| Formula | Symmetry | System | Method | Remark | Result | measured |
|---|---|---|---|---|---|---|
| BaSrIn2O6 | Fm-3m, no. 225 | - | PBEsol | - | bulk elastic modulus 113 GPa | - |
| CdNiC2O6 | R-3, no. 148 | -1% biaxial strain parallel to (0001) | HSE06 | - | highest spin magnetic moment among all atomic sites 1.773 μB; strain-induced change in total energy 1.563 meV per atom; average in-plane stress (tensile positive) -2.448 GPa | - |
| CoB | Pnma, no. 62 | - | r²SCAN | - | unit-cell parameter a 5.113 Å; b-axis lattice constant 3.044 Å; cell length c 3.882 Å; volumetric mass density 7.666 g/cc; mean nearest-neighbor separation 1.950 Å; shortest center-to-vertex distance in the B coordination polyhedron 1.836 Å | a = 5.25, b = 3.042, c = 3.956 Å (powder X-ray diffraction, on the paper's own axes), density 7.32 g/cm³ (orthorhombic) |
| FeSi2 | P4/mmm | -1% uniaxial strain along [001] | LAK | - | average volume per atom 12.3 Å³/atom | unstrained FeSi2 (P4/mmm): volume 12.47 Å³/atom (diffraction) |
| SrCo3Al2 | P6/mmm, no. 191 | - | r²SCAN | - | average volume per atom 16.4 Å³/atom | - |
| ordered Ge0.5Si0.5C | R3m, no. 160 | - | B3LYP | - | theoretical direct gap Eg,dir 3.633 eV | - |
| BaAl2AgGe | I4mm, no. 107 | - | PBEsol | - | electron-phonon resistivity at 300 K 23.1 uOhm cm | - |
| MgHfGa6 | P4/mmm, no. 123 | - | r²SCAN | - | electron-phonon resistivity at 300 K 19.6 uOhm cm | - |
| ordered In0.25Al0.75As | P3m1, no. 156 | using the InAl3P4 cell parameters | r²SCAN | - | mean nearest-neighbor separation 2.395 Å; average of the 4 shortest interatomic distances from the As site 2.420 Å | - |
| Sn5SSe3Te | R3m, no. 160 | [0001] axis strained uniaxially by -0.75% | r²SCAN | without LO-TO splitting | highest-frequency Γ mode without LO–TO splitting 195 1/cm | - |
| Ga2Al2N3P | P3m1, no. 156 | - | rev-vdW-DF2 | - | average volume per atom 13.0 Å³/atom | - |
| AgSn2 | Fm-3m, no. 225 | -1.6% biaxial strain parallel to (111) | vdW-DF | - | density of states within about 0.2 eV of the Fermi energy 0.526 states/eV per atom; average in-plane stress (tensile positive) 1.022 GPa | - |
| La2Ag | I4/mmm | - | PBEsol | doubtful | density of states within about 0.2 eV of the Fermi energy 1.099 states/eV per atom | - |
| W3Ta | Pmm2, no. 25 | - | EAM (force field) | - | average volume per atom 16.9 Å³/atom | - |
| LaHgPO | P4/nmm, no. 129 | - | r2SCAN+rVV10 | - | directionally averaged hole effective mass (harmonic mean) 0.361 m0 | - |
| LiZnH3 | R-3c, no. 167 | - | MACE-MPA-0 (machine-learned potential) | - | shear modulus (VRH average) 19.47 GPa; VRH-averaged elastic modulus E 48.10 GPa; highest zone-center phonon frequency of the computed cell 1573 1/cm; Poisson's ratio (Voigt–Reuss–Hill average) 0.235; polycrystalline longitudinal sound velocity 4.663 km s⁻¹; transverse elastic wave velocity in the polycrystal 2.743 km s⁻¹ | - |
| Sn3CdSSe3 | R3m, no. 160 | using the Pb3CdSSe3 cell parameters | PBEsol | doubtful: a control may not isolate what it is meant to, or may not be quite as described | theoretical band gap Eg 0.15 eV | - |
| In2STe2 | Cc, no. 9 | - | r²SCAN | - | theoretical band gap Eg 1.62 eV | - |
| BeCd2HgSe4 | Pmm2 | - | PBEsol | - | Debye temperature from elastic constants 202.7 K | - |
| cubic double perovskite Ba2ZnWO6 | - | +3.6% biaxial strain parallel to (110) | LDA (VWN) | - | theoretical direct gap Eg,dir 3.002 eV | - |
| Cd3Zn2Se2Te3 | R3m, no. 160 | biaxially strained by +1.5% in the (0001) plane, cell otherwise fixed | PET-OMat-S (machine-learned potential) | - | strain-induced change in total energy 4.004 meV per atom; average in-plane stress (tensile positive) 1.335 GPa | - |
| La3YSe6 | P3m1, no. 156 | - | MACE-MPA-0 (machine-learned potential) | - | shear modulus (VRH average) 14.62 GPa; VRH-averaged elastic modulus E 40.10 GPa; elastic stiffness c11 76.32 GPa; elastic stiffness c12 51.11 GPa; elastic stiffness c13 43.61 GPa; elastic stiffness c33 53.28 GPa | - |
| Mg2VO3 | Immm | - | PBEsol | - | net magnetic moment μ 0.00 μB/atom | - |
| TiS | P-6m2, no. 187 | - | r²SCAN | - | unit-cell parameter a 3.266 Å; cell length c 3.211 Å; volumetric mass density 4.473 g/cc; mean nearest-neighbor separation 2.477 Å; shortest center-to-vertex distance in the S coordination polyhedron 2.477 Å; maximum first-shell bond length around sulfur 2.477 Å | a = 3.287, c = 3.21 Å (powder); TiS (rhombohedral, high temperature form): density 4.5 g/cm³ |